DFT results

compound, symmetry, system, method, remark, result, observed
LiF, -, "neutral missing lithium atom (v_Li), 32 atoms per supercell", LDA, -, calculated widest gap in the density of states around EF 9.061 eV; calculated ε(lowest unoccupied) − ε(highest occupied) 0.000 eV, undoped LiF (Fm-3m): band gap 14.0 eV
Zn₄HfSiO₈, "I4̄, #82", "neutral native silicon interstitial (Siᵢ), 28-atom supercell, referenced to the pure elements", MACE-MPA-0 (machine-learned potential), -, defect formation enthalpy ΔHf 2.3 eV, -
WMo₄, "C2/m, #12", -, PBE, -, shortest nearest-neighbor distance 2.735 Å, -
La₂Pd₂Pt₂Ga₃Al₃, "P3̄m1, #164", -, revTPSS, doubtful: it includes the strain energy of another functional's geometry, formation enthalpy -0.9 eV per atom, -
chalcopyrite BeSnAs₂, -, "(110) surface plane, film thickness 15.8 Å", PBEsol, -, electron affinity 4.6 eV, -
WSiC₂, "P3m1, #156", "arsenic-for-carbon substitution (As_C) (next to 4 Si), at a (0001) biaxial strain of -0.5% (ordered structure's axes), site fraction 1/16", PBEsol, -, "near-Fermi-level density of states (DOS, window half-width ≈ 0.4 eV) 0.321 states/eV per atom", -
CuAu-ordered Ga₂SbAs, "P4̄m2, #115", -, PBE, -, a-axis length 4.235 Å; unit cell dimension c 5.983 Å, -
Ga₂AlP₂As, "P3m1, #156", "(112̄0) surface plane, film thickness 3.9 Å", HSE06@PBE, -, calculated band-gap energy 2.7 eV, -
PtIrPd₂Ge₂Si₂, "Pm, #6", -, SCAN, doubtful: it includes the strain energy of another functional's geometry, formation enthalpy -0.6 eV per atom, -
ScAlN₂, "P4/mmm, #123", "(110) surface plane, film thickness 8.6 Å", PBEsol, -, calculated lowest direct band-gap energy E_dir 1.276 eV, -
GaAlO₃, "R3̄, #148", "(0001) surface plane, film thickness 8.9 Å", PBE, -, electron affinity 3.1 eV, -
BaSr2Si6N2O12, P-3, -, PBEsol, -, hole effective mass (harmonic mean over directions) 2.092 m_e; Ba₃Si₆N₂O₁₂–Sr₃Si₆N₂O₁₂ mixing energy (P3̄ endmembers as reference) 2.685 meV/atom, -
In₂SbBi, "P2₁/m, #11", "(010) surface plane, film thickness 9.7 Å", PBEsol, -, mean distance to the closest neighbouring atom 3.022 Å; film thickness (nucleus to nucleus) 7.190 Å; shortest nearest-neighbor distance 2.971 Å, -
Zn₂GeSiN₄, "Pc, #7", -, HSE06@PBE, -, calculated widest gap in the density of states around EF 3.926 eV; calculated ε(lowest unoccupied) − ε(highest occupied) 3.926 eV, -
Co2NiSi6, Immm, "(100) surface, 7.5 Å film", PBE, -, "near-Fermi-level density of states (DOS, window half-width ≈ 0.2 eV) 0.516 states/eV per atom", -
NbOI2, C2, -, r2SCAN+rVV10, -, formation enthalpy -1.7 eV per atom, -
In₂GaAs₂Sb, "P3m1, #156", "tin-for-indium substitution (Sn_In) (next to 4 As), 25% Sn substitution", r²SCAN, -, a-axis length 4.396 Å; unit cell dimension c 10.56 Å; average distance from the dopant site to its 4 nearest neighbors 2.673 Å; volume change per atom 2.258 %, -
InBP₂, "P3m1, #156", -, PBE, -, a-axis length 3.651 Å; unit cell dimension c 6.352 Å; D_calc 4.247 g/cm³; mean distance to the closest neighbouring atom 2.141 Å; shortest nearest-neighbor distance 1.960 Å, -
Li₂TaNbO₆, "R3, #146", "hafnium-for-tantalum substitution (Hf_Ta), on 1 of 4 sublattice sites", PBEsol, doubtful, substitution energy 1.1 eV, -
SiGe, "Cm, #8", "neutral missing germanium atom (v_Ge) (site 2 of 6), 36 atoms per supercell", LDA, -, mean outward NN displacement Δr around the defect -0.313 Å; largest host-atom relaxation distance 0.401 Å, -
BiSb3Se4Te2, -, "I substituting for Se (site 4 of 4) in a sheet, 1 in 8", PBEsol, doubtful, vacuum work function 4.6 eV, -
HfTiMo2Si4, C2/m, "neutral Mo-on-Ti antisite, 32-atom cell, from the pure elements", PBEsol, -, defect formation enthalpy ΔHf 0.9 eV, -
TiVO4, Pc, "(010) surface, 13.7 Å film", r²SCAN, doubtful: it includes the strain energy of another functional's geometry, E_surf 0.7 J/m², -
WMo₅, "C2/m, #12", -, r²SCAN, -, calculated band-gap energy 0.0 eV, -
GeSi2N4, P21/m, "(100) surface, 13.5 Å film", RPBE+D3, -, ionization potential (IP) 6.7 eV, -
NaH, "Fm3̄m, #225", -, PBE, -, volume 14 Å³ per atom, volume 14.53 Å³/atom (diffraction)
Sr2RuNbO6, I4/m, "neutral O vacancy (6-fold site), 30-atom cell, from the pure elements", SevenNet-l3i5 (machine-learned potential), -, defect formation enthalpy ΔHf 4.6 eV, -
Hf₂Au, "I4/mmm, #139", "(001) surface plane, film thickness 5.8 Å", r²SCAN, doubtful: it includes the strain energy of another functional's geometry, E_surf 3.0 J/m², -
GeSi₉, "R3m, #160", "neutral silicon on the germanium site (Si_Ge), 40-atom host supercell, Ge-rich regime", WC, doubtful: it includes the strain energy of another functional's geometry, defect formation enthalpy ΔHf -0.1 eV, -
Zn3CdCl8, R-3m, -, PET-OMat-S+D3(BJ) (machine-learned potential), -, bulk elastic modulus 24 GPa, -
LuGe₂NbO₈, "I4̄m2, #119", -, r²SCAN, -, Voigt–Reuss–Hill shear modulus 88.81 GPa; Hill Young's modulus EH 233.0 GPa; elastic stiffness coefficient c11 364.9 GPa; elastic stiffness coefficient c12 74.38 GPa; elastic stiffness coefficient c13 137.2 GPa; elastic stiffness coefficient c33 458.4 GPa, -
Mn₂Fe₃, -, "(001)-oriented film, ≈13-Å-thick layer, film plane {310} in the underlying cubic frame, outermost Mn exchanged for Pd", PBEsol, -, mean distance to the closest neighbouring atom 2.414 Å; thickness d from the bottommost to the topmost atom 12.82 Å; nearest-neighbour distance from a substitution site to the rest of the slab 2.531 Å, -